Simulation summary

With PBE+D3(BJ), we obtain for vanadium diselenide (space group P-3m1) a volume of 18.8 Å³/atom.

Calculations on RbAu4In2 (space group I4/mcm) with DFT-PBEsol yield a volume of 23.0 Å³/atom. Experiment gives it a volume of 23.06 Å³/atom (293 K, diffraction).

With WC, we obtain for ordered CdS0.5Se0.5 (space group Pmn2_1) a volume of 26.3 Å³/atom.

With DFT-PBEsol, we obtain for spinel zinc gallate a volume of 10.4 Å³/atom.

With GFN1-xTB (tight binding), we obtain for Al3BP4 (space group P-43m) a volume of 19.0 Å³/atom.

With DFT-PBE, we obtain for ordered Al0.6In0.4P0.6Sb0.4 (space group Cm) a volume of 26.9 Å³/atom.

With PET-MAD-S 1.6 (machine-learned potential), we obtain for vacancy-ordered double perovskite cesium hexachlorostannate (space group Fm-3m) a volume of 31.9 Å³/atom. When it is measured, the volume is 30.78 Å³/atom (diffraction).

Calculations on InGaAl2O6 (space group Cm) with DFT-PBE yield a volume of 11.3 Å³/atom.